- Bi4Cu2Ba (space group Cmmm), (010)-plane biaxial strain: +1.6%: r2SCAN+D3(BJ) volume 28.4 Å³ per atom
- chalcopyrite MgGeP2: WC volume 22.0 Å³ per atom
- AlCuS2 (space group R3m): r2SCAN volume 16.5 Å³ per atom [experiment: AlCuS2 (I-42d): volume = 18.38 Å³/atom (diffraction)]
- CdBa2F6 (space group I4/mmm): r2SCAN volume 16.6 Å³ per atom
- ordered SrNiSn0.5Si1.5 (space group Cm): HISS volume 19.4 Å³ per atom
- Sn2CuSrGe (space group I4mm): PBEsol volume 23.1 Å³ per atom
- CrMoN2 (space group P4/mmm): optB88-vdW volume 9.7 Å³ per atom
- CuAu-ordered CuInS2 (space group P-4m2): rMS-RPBEl volume 21.7 Å³ per atom [experiment: CuInS2 (I-42d): volume = 21.22 Å³/atom (diffraction)]
- InSn2AgTe4 (space group P2/m): PBEsol volume 28.1 Å³ per atom
- Co2Mg2Si (space group P4/mbm): HSE06 volume 13.8 Å³ per atom
- V4NiCoSe8 (space group P-1), at a pressure of 10 GPa: r2SCAN volume 15.6 Å³ per atom
- CsCl-type CaO, at a pressure of 4 GPa: AM05 volume 11.8 Å³ per atom [experiment: CaO (Fm-3m) at ambient pressure: volume = 13.94 Å³/atom (298 K, diffraction)]
- Co6Nb7 mu phase, at a pressure of 4 GPa: PBEsol volume 13.6 Å³ per atom
- CdAg2GeS3Se (space group Cm): PBEsol volume 23.0 Å³ per atom
- RuCo3Si8 (space group Cmmm), at 4 GPa: PBEsol volume 12.8 Å³ per atom
- SC16 GaAs (space group Pa-3), -1.5% uniaxial strain along [111]: Tersoff (force field) volume 20.4 Å³ per atom [experiment: unstrained GaAs (F-43m): volume = 22.59 Å³/atom (diffraction)]